DFT results

At the r2SCAN+rVV10 level, lithium tin telluride (LiSn₄Te₇) (P-3m1, No. 164) shows a formation energy of -0.3 eV/atom.
At the r2SCAN meta-GGA level, Al4C2SeS (I-4) shows a lattice thermal conductivity along the most conductive direction at 300 K (BTE, r2SCAN) of 34.96 W/(m·K) and a κL(isotopically pure)/κL(natural) − 1 (r2SCAN, 300 K) of 7.5 %.
At the r2SCAN meta-GGA level, the (111) facet of barium neodymium zinc oxide (BaNd₂ZnO₅) (I4/mcm, No. 140) shows a surface formation energy of 1.1 J/m^2.
According to r2SCAN+rVV10, the (110) facet of ZrPd₂ intermetallic (Immm, No. 71) has a surface formation energy of 1.8 J/m^2.
At the r2SCAN meta-GGA level, HfTi₂ intermetallic (P6/mmm, No. 191) shows a crystallographic density Dx of 7.93 g/cc, an energy relative to competing phases of -17 meV per atom, an atomization energy per atom of 5.26 eV/atom and a N(EF) of 0.57 per eV per atom.
According to r2SCAN meta-GGA, Y₅In₃ intermetallic (P6₃/mcm, No. 193) (remark: the magnetic order is undecided) has a largest atom-resolved magnetic moment of 0.03 μ_B, a magnetisation μ0M of 0.02 T and a magnitude of the spin polarisation of the Fermi-level density of states of 13 %.
At the r2SCAN meta-GGA level, double perovskite RuTmSr₂O₆ (remark: 4f moments left out) shows a largest atom-resolved magnetic moment of 1.59 μ_B, a magnetisation μ0M of 0.00 T and an energetic preference for ferromagnetism over the lowest-lying alternative ordering of -41 meV per magnetic atom. When it is measured, the ordered moment is 1.5 μB (for Ru, at 10 K, by neutron diffraction, on a powder).
At the HSE06 hybrid DFT level, defect chalcopyrite cadmium gallium telluride (I-4, No. 82) (temperature: 300) shows a BTE-predicted c-direction phonon thermal conductivity κph at 300 K in HSE06 of 4.11 W/(m·K).
At the r2SCAN meta-GGA level, In₂Ti₆Si₂O₄₉P₁₂ (R-3, No. 148) shows a formation energy of -2.7 eV/atom.
According to r2SCAN meta-GGA, the (010) facet of sodium silver gallium fluoride (NaAg₂GaF₆) (P2₁/c, No. 14) has a surface formation energy of 0.5 J/m^2.
At the r2SCAN meta-GGA level, orthorhombic CaZrO3 (Pnma) shows a crystallographic density Dx of 4.62 g/cc, an energy relative to competing phases of -20 meV per atom and an atomization energy per atom of 6.85 eV/atom. As measured, CaZrO3 (Pnma) has a density of 4.621 g/cm³ (perovskite type, X-ray cell volume).
At the r2SCAN meta-GGA level, SrPd₂Zn₂ intermetallic (I4/mmm, No. 139) shows a volume per atom of 20 Å3/atom.
At the r2SCAN+rVV10 level, CuS₂Br₆ (10-1) (P-1, No. 2) shows a work function Φ of 5.9 eV.
According to Boltzmann equation in the hybrid HSE06, zinc hafnium nitride (ZnHfN₂) (P3m1, No. 156) has a ratio of κL along the most conductive direction to that along the least conductive at 300 K (Boltzmann transport, HSE06) of 1.16, a HSE06 Boltzmann-transport lattice thermal conductivity κl along the poorest-conducting direction at 300 K of 9.11 W/(m·K), a mode-averaged phonon linewidth normalized by frequency at 300 K with the HSE06 hybrid functional of 2.9 % and an average lattice thermal conductivity at 300 K from the Boltzmann transport equation (HSE06) of 10.10 W/(m·K).
At the r2SCAN with spin-orbit coupling level, GaBa₃SbO₇ (I4mm, No. 107) shows a spin splitting at the top of the valence band with the r2SCAN meta-GGA of 0.000 meV, a r2SCAN Rashba coefficient αR at the valence band maximum of 0.00 eV Å, a spin splitting at the bottom of the conduction band with the r2SCAN meta-GGA of 0.000 meV, an αR (CBM, r2SCAN) of 0.03 eV Å and a valley splitting at the valence band maximum (r2SCAN) of 0.000 meV.
According to r2SCAN, intrinsic part, bands filled at 300 K, scandium selenide (ScSe₃) (Cmcm, No. 63) has an intrinsic spin Hall conductivity calculated with r²SCAN of 64 ħ/e S/cm and a σSH (r2SCAN, spin ∥ spin current) of 86 ħ/e S/cm.